Calculated properties

Al4AsP3 (space group Cm) / r2SCAN / computed band gap Eg: 2.16 eV
(100) BaCdPF surface (space group P4/nmm), film thickness 4.3 Å / BLYP (remark: doubtful: it includes the strain energy of another functional's geometry) / surface formation energy: 0.52 J/m2
PbSnTe2 (space group P4/mmm) / r2SCAN / heat of formation: -0.39 eV per atom
KMgAs (space group P4/nmm), (100) surface, 9.2 Å film / PBE / computed min. direct gap: 0.923 eV
HfTaNbC3 (space group Imm2), (010) surface, 6.7 Å film / PET-MAD-S 1.6 (machine-learned potential) / surface formation energy: 1.72 J/m2
(11-20) HfSiC2 surface (space group R3m), film thickness 6.6 Å / PBEsol / average nearest-neighbor distance: 1.919 Å / vertical distance between the film's topmost and bottommost nuclei: 5.253 Å / separation of the closest pair of atoms: 1.819 Å
(110) L10 NiFe surface (space group P4/mmm), film thickness 10.7 Å / rVV10 (remark: doubtful) / electronic density of states near the Fermi level (within about 0.2 eV): 0.927 states/eV per atom / near-EF spin polarization: -54.63 %
Lu2TaNbO8 (space group P2) / r2SCAN (remark: doubtful: it includes the strain energy of another functional's geometry) / ΔH_mix relative to LuTaO4 (P2/c) and LuNbO4 (P2/c): 5.794 meV/atom
In2GaAl3P6 (space group P31m) / PET-MAD-S 1.6 (machine-learned potential) / heat of formation: -0.56 eV per atom
Al2GaAs3 (space group Cmc21) / PBE / cell volume per atom: 23.6 Å3/atom
ZnS (space group R3m), (11-20) surface, 7.7 Å film / PBEsol+D3(BJ) / EA: 3.23 eV [measured: ZnS (phase not stated): electron affinity 4 eV]
GaNbO4 (space group Cmmm), (010) surface, 10.0 Å film / PBE / ionization energy: 7.33 eV
VW2CN2 (space group Amm2), (010) surface, 5.7 Å film / PBEsol / electronic density of states near the Fermi level (within about 0.2 eV): 0.609 states/eV per atom
HfZrSn2N4Cl4, 2D sheet / PBE (remark: doubtful) / ionization energy: 7.22 eV
AlNbN2Br2 (space group Pm), 2D sheet, 1L nanosheet / RPBE / computed band gap Eg: 1.15 eV
ZrSnTe4 (space group P2/m), sheet, 2 layers / PBE+D3(BJ) / energy of cleavage: 0.48 J/m2
In6PNAs2Sb2 (space group Cm) / vdW-DF / ΔH_mix relative to In3PAsSb (Cm) and In3NAsSb (Cm): 1.093 meV/atom
Ti4IrNi3Si4 (space group Pm), neutral vacant Ti site (next to 2 Ir, 4 Ni and 5 Si), relative to the pure elements, supercell of 24 atoms / r2SCAN / energy of formation: 3.82 eV
GaAl3P2As2 (space group P1), Ti-for-Al substitution (next to 1 As and 3 P), site fraction 1/12 / PBEsol / total spin magnetic moment of the cell: 0.999 μ_B / maximum atom-resolved spin moment: 0.716 μ_B
Fe2B (space group I4/mcm) / r2SCAN / electronic density of states near the Fermi level (within about 0.4 eV): 0.461 states/eV per atom / near-EF spin polarization: -44.33 % / maximum atom-resolved spin moment: 2.449 μ_B [measured: ordered moment 1.9 μB (tetragonal CuAl2-type, for Fe)]
In7P2As5 (space group R3m) / LDA (remark: doubtful: it includes the strain energy of another functional's geometry) / heat of formation: -0.20 eV per atom
(100) Ti2Mo2CN surface (space group Imm2), film thickness 4.2 Å / PBE / electronic density of states near the Fermi level (within about 0.2 eV): 0.725 states/eV per atom
(001) CuP2 surface (space group P21/c), film thickness 7.0 Å / PBE / average nearest-neighbor distance: 2.217 Å / vertical distance between the film's topmost and bottommost nuclei: 5.949 Å / separation of the closest pair of atoms: 2.157 Å
ThAu (space group Cmcm), Hf-for-Th substitution, site fraction 1/12 / PBEsol / substitution energy E_sub: 0.58 eV
HfTiSe2Te2 (space group P3m1), neutral Te antisite on the Se site (next to 3 Ti), relative to the pure elements, supercell of 24 atoms / PBE+D3(BJ) / energy of formation: 0.69 eV
Li2CdPd (space group Fm-3m), neutral Pd antisite on the Cd site, 32-atom supercell / PBEsol / electronic density of states near the Fermi level (within about 0.4 eV): 0.306 states/eV per atom
Ta3Mo3Al2C4 (space group P3m1), Nb substituting for Mo (site 3 of 3), 16.7% Nb / PBEsol / electronic density of states near the Fermi level (within about 0.4 eV): 0.396 states/eV per atom
CSi3 (space group R3m) / WC / electronic density of states near the Fermi level (within about 0.2 eV): 0.221 states/eV per atom / average electron speed at the Fermi level: 7.990 10⁵ m/s
(110) Li surface (space group Fm-3m), film thickness 6.1 Å / LDA / surface formation energy: 0.59 J/m2
W3MoS4Te4 (space group Pm) / r²SCAN+D3(BJ) (remark: doubtful) / electronic density of states near the Fermi level (within about 0.4 eV): 0.244 states/eV per atom
(0001) ilmenite MgSnO3 surface, film thickness 4.7 Å / PBEsol / average nearest-neighbor distance: 1.938 Å / vertical distance between the film's topmost and bottommost nuclei: 3.123 Å / separation of the closest pair of atoms: 1.907 Å
(110) zinc-blende GaP surface (space group F-43m), film thickness 5.8 Å / HSE06@PBE / computed min. direct gap: 1.601 eV [measured: bulk GaP (zincblende, F-43m): smallest direct gap 2.78 eV (300 K, at zone centre)]